* monoclinic tantalum pentoxide (Ta₂O₅) (C2/m, #12), biaxially strained by -1.5% in the (010) plane: HSE06 theoretical min. direct gap 4.874 eV, hole conductivity effective mass (directional harmonic mean) 1.237 m_0; vs measured: unstrained Ta2O5 (Amm2): band gap = 4.0 eV (powder, diffuse reflectance)
* Zn2SiO4 (I-42d), -3% uniaxial strain along [001], other dimensions held: PBEsol energy difference ΔE with respect to the unstrained lattice 6.306 meV per atom, uniaxial tensile stress (negative in compression) -5.568 GPa
* tetragonal magnesium acetylide (MgC₂) (P4₂/mnm, #136), biaxially strained by +1.5% in the (110) plane: AM05 theoretical bandgap energy 2.55 eV
* orthorhombic NiCuAl₂ (Imm2, #44), biaxially strained by +3% in the (001) plane: EAM (force field) (remark: doubtful: it relaxed to a cell whose proportions differ from the given one's by over 8%) energy difference ΔE with respect to the unstrained lattice 7.493 meV per atom, average in-plane normal stress (+ tensile, − compressive) 2.805 GPa
* LiS8 (Cm), at 4.5 GPa: WC theoretical bandgap energy 0.00 eV
* orthorhombic Cr₂Se₂ClI (Pmm2, #25), biaxially strained by +2% in the (001) plane: r2SCAN+rVV10 unit cell dimension a 3.725 Å, lattice parameter b 5.119 Å, lattice constant c 7.811 Å, ρ_calc 4.731 g/cc, nearest-neighbor distance averaged over all atoms 2.520 Å, minimum distance from I to its nearest neighbors 2.696 Å
* monoclinic Pt₃SSe₃Te₂ (Cm, #8), biaxially strained by -1% in the (001) plane: rev-vdW-DF2 mean density of states in a window of roughly ±0.2 eV centred on E_F 0.278 states/eV per atom, energy difference ΔE with respect to the unstrained lattice 2.078 meV per atom, average in-plane normal stress (+ tensile, − compressive) -1.494 GPa
* Mn4GaSn (Cmmm): SevenNet-l3i5 (machine-learned potential) (remark: doubtful: it relaxed to a cell whose proportions differ from the given one's by over 8%) heat of formation 0.05 eV per atom
* trigonal MgCd₃Se₂Te₂ (P3m1, #156): PBEsol atomic volume 30.9 Å³/atom
* tetragonal NpRh₂Ge₂ (I4/mmm, #139), +4.5% axial strain in the [001] direction: BEEF-vdW (remark: doubtful: the cells may be in different spin or electronic states, so their differences needn't come from the stated change) atomic volume 18.7 Å³/atom
* tetragonal Na₂FeH₄ (I4/mmm, #139): PBEsol (remark: without LO-TO splitting) top zone-centre optical mode 1622 cm^-1
* tetragonal PtTeO (P4/nmm, #129), in the unit cell of NiTeO: OFR2 mean density of states in a window of roughly ±0.4 eV centred on E_F 0.504 states/eV per atom
* rhombohedral Ti₂SbBi (R3̄m, #166): PBEsol mean density of states in a window of roughly ±0.2 eV centred on E_F 0.854 states/eV per atom, mean Fermi velocity ⟨v_F⟩ 2.431 10⁵ m/s, shear modulus (VRH average) 38.79 GPa, Young's modulus (Voigt–Reuss–Hill average) 101.7 GPa, single-crystal elastic constant C11 136.7 GPa, single-crystal elastic constant C12 56.66 GPa
* MgHg3S2Se2 (Fmm2): PET-OMAD-S (machine-learned potential) wavenumber of the lowest-lying optical phonon at the Brillouin zone centre (negative if imaginary) 21.05 cm^-1
* WMoSSe3 (P21/m), at 1 GPa: HSE06@PBE theoretical min. direct gap 1.663 eV
* hexagonal lanthanum oxide (P3̄m1, #164), biaxially strained by +2% in the (112̄0) plane: PBEsol static k value 29.0; vs measured: unstrained La2O3 (P-3m1): static permittivity = 30 (approximate)